{"formula": "Pb3ZnSnGe4O14", "sg": "C2", "xc": "a hybrid's calculation of manganese's light (HSE06 ΔSCF on r2SCAN+U's structure, scaled to measurement)", "Mn²⁺ photoluminescence (PL) energy [eV]": 1.85}
{"formula": "Ac2 Ge1 O6 Zn1", "sg": "Fm-3m", "xc": "a hybrid's calculation of manganese's light (HSE06 ΔSCF on r2SCAN+U's structure, scaled to measurement)", "Mn²⁺ photoluminescence (PL) energy [eV]": 1.75}
{"formula": "F4 Sr1 Zn1", "sg": "I41/a", "xc": "a hybrid's calculation of manganese's light (HSE06 ΔSCF on r2SCAN+U's structure, scaled to measurement)", "Mn²⁺ photoluminescence (PL) energy [eV]": 2.22}
{"formula": "CsCdP3O9", "sg": "Pnma", "xc": "a hybrid's calculation of manganese's light (HSE06 ΔSCF on r2SCAN+U's structure, scaled to measurement)", "Mn²⁺ photoluminescence (PL) energy [eV]": 2.30}
{"formula": "Cd1 Cl4 Mg1", "sg": "P2/m", "xc": "a hybrid's calculation of manganese's light (HSE06 ΔSCF on r2SCAN+U's structure, scaled to measurement)", "Mn²⁺ photoluminescence (PL) energy [eV]": 1.88}
{"formula": "Sr4Zn3F14", "sg": "P-62m", "xc": "a hybrid's calculation of manganese's light (HSE06 ΔSCF on r2SCAN+U's structure, scaled to measurement)", "Mn²⁺ photoluminescence (PL) energy [eV]": 2.07}
{"formula": "Cd1 O4 S1", "sg": "I-42m", "xc": "a hybrid's calculation of manganese's light (HSE06 ΔSCF on r2SCAN+U's structure, scaled to measurement)", "Mn²⁺ photoluminescence (PL) energy [eV]": 2.43}
{"formula": "BaZnCl4", "sg": "Pnna", "xc": "a hybrid's calculation of manganese's light (HSE06 ΔSCF on r2SCAN+U's structure, scaled to measurement)", "Mn²⁺ photoluminescence (PL) energy [eV]": 2.23}
{"formula": "Mg2SnO4", "sg": "P4122", "xc": "a hybrid's calculation of manganese's light (HSE06 ΔSCF on r2SCAN+U's structure, scaled to measurement)", "Mn²⁺ photoluminescence (PL) energy [eV]": 2.42}
{"formula": "Ca3TeO6", "sg": "P21/c", "case": "ion: Mn2+", "xc": "a hybrid's calculation of manganese's light (HSE06 ΔSCF on r2SCAN+U's structure, scaled to measurement)", "Mn²⁺ photoluminescence (PL) energy [eV]": 2.13}
{"formula": "SrCdP2O7", "sg": "P21/c", "xc": "a hybrid's calculation of manganese's light (HSE06 ΔSCF on r2SCAN+U's structure, scaled to measurement)", "Mn²⁺ photoluminescence (PL) energy [eV]": 1.95}
{"formula": "melilite-type Ca2ZnGe2O7", "case": "ion: Mn2+", "xc": "a hybrid's calculation of manganese's light (HSE06 ΔSCF on r2SCAN+U's structure, scaled to measurement)", "Mn²⁺ photoluminescence (PL) energy [eV]": 2.38}